{"compound": "MgCd2HgS4", "space_group": "I-42m", "system": "+0.8% uniaxial strain along [100]", "method": "GGA-PBEsol", "V/N [A^3/atom]": 24}
{"compound": "CrNiPd6", "space_group": "P4/mmm", "method": "GGA-PBEsol", "remark": "not the ground state; doubtful", "V/N [A^3/atom]": 14}
{"compound": "Ag2 Co1 S4 Sn1", "space_group": "I-4", "system": "(001) biaxial strain, ε = +0.5%", "method": "r²SCAN", "V/N [A^3/atom]": 23}
{"compound": "elpasolite Cs₂NaScCl₆", "system": "(001) biaxial strain, ε = -1%", "method": "PET-MAD-S 1.6 (machine-learned potential)", "V/N [A^3/atom]": 28}
{"compound": "Au5 Ge1 Pb1", "space_group": "P4/mmm", "method": "GGA-PBEsol", "V/N [A^3/atom]": 19}
{"compound": "In3Ga4Sb3As4", "space_group": "R3m", "system": "at 1.5 GPa", "method": "SevenNet-0 (machine-learned potential)", "V/N [A^3/atom]": 28}
{"compound": "Ba1 F1 In1 Si1", "space_group": "P4/nmm", "method": "SCAN+rVV10", "V/N [A^3/atom]": 23}
{"compound": "Ag2 Cu1 Sb1 Te4", "space_group": "I-42m", "method": "BEEF-vdW", "V/N [A^3/atom]": 33}
{"compound": "Ge12 Si1 Sn3", "space_group": "P3m1", "method": "GFN1-xTB (tight binding)", "V/N [A^3/atom]": 26}
{"compound": "Co1 Ni7", "space_group": "Fm-3m", "system": "(001) biaxial strain, ε = -1.5%", "method": "GGA-PBEsol", "V/N [A^3/atom]": 10}
{"compound": "Al3 In2 Sb7 Tl2", "space_group": "R3m", "method": "r²SCAN", "V/N [A^3/atom]": 33}
{"compound": "Cu6 In1 Sn1", "space_group": "P-6m2", "method": "PET-OMAD-S (machine-learned potential)", "V/N [A^3/atom]": 14}
{"compound": "C₉H₇N₃OSe", "space_group": "P-1", "method": "rVV10", "V/N [A^3/atom]": 11}
{"compound": "Al3 Ga2 P8 Sc3", "space_group": "Cmm2", "system": "(001) biaxial strain, ε = +0.8%", "method": "GGA-PBEsol", "V/N [A^3/atom]": 22}
{"compound": "Zr3S2Te4", "space_group": "P3m1", "method": "rev-vdW-DF2", "V/N [A^3/atom]": 27}
{"compound": "Au1 Cu3 Li4", "space_group": "Pmm2", "method": "r²SCAN", "V/N [A^3/atom]": 14}
{"compound": "Al5 Cu6 Nb1", "space_group": "Cmmm", "method": "SG4", "V/N [A^3/atom]": 13}
{"compound": "Pb3SeOI2", "space_group": "Cm", "method": "r²SCAN", "V/N [A^3/atom]": 34}
{"compound": "NiAl3", "space_group": "Pmmm", "system": "+1.6% biaxial strain in the (001) plane", "method": "SCAN", "V/N [A^3/atom]": 14}
{"compound": "C1 S14", "space_group": "R-3m", "system": "(0001) biaxial strain, ε = +3%", "method": "HSE06+D3", "V/N [A^3/atom]": 29, "lab value": "unstrained C1 S14 (R-3m): volume = 25.30 Å³/atom (diffraction)"}
{"compound": "Fe4 Mn1 V5", "space_group": "P4/mmm", "method": "r²SCAN", "remark": "doubtful", "V/N [A^3/atom]": 13}
{"compound": "Co1 Nb2 Ta5", "space_group": "Imm2", "method": "GGA-PBEsol", "V/N [A^3/atom]": 17}
{"compound": "Ag1 Bi1 Cu1", "space_group": "I4/mmm", "method": "PET-MAD-S 1.6 (machine-learned potential)", "V/N [A^3/atom]": 20}
{"compound": "Hf1 V1", "space_group": "Pm-3m", "system": "magnetic configuration: parallel", "method": "GGA-PBEsol", "V/N [A^3/atom]": 17}
{"compound": "C₁₈H₁₀Te₄", "space_group": "P-1", "system": "external pressure of 3 GPa", "method": "HSE06+D3(BJ)", "V/N [A^3/atom]": 11}
{"compound": "CrFePt6", "space_group": "P4/mmm", "method": "PET-OMat-S (machine-learned potential)", "V/N [A^3/atom]": 15}
{"compound": "Ag1 Co1 W2", "space_group": "Pmm2", "method": "r²SCAN", "V/N [A^3/atom]": 15}
{"compound": "Al3 As5 In4 Sb2", "space_group": "R3m", "system": "(10-10) biaxial strain, ε = -0.8%", "method": "PET-OMat-S (machine-learned potential)", "V/N [A^3/atom]": 28}
{"compound": "La1 Ni1 Pt2", "space_group": "P4/mmm", "method": "BEEF-vdW", "V/N [A^3/atom]": 18}
{"compound": "Co1 Pd1", "space_group": "Pmma", "system": "(001) biaxial strain, ε = -3%", "method": "SevenNet-l3i5 (machine-learned potential)", "V/N [A^3/atom]": 13}
{"compound": "Br1 Cl2 I1 Mn2", "space_group": "R3m", "system": "under uniaxial strain of +1% in the [0001] direction", "method": "r2SCAN+rVV10", "V/N [A^3/atom]": 26}
{"compound": "MnFe3PtNi", "space_group": "Pmm2", "method": "PET-OMat-S (machine-learned potential)", "V/N [A^3/atom]": 12}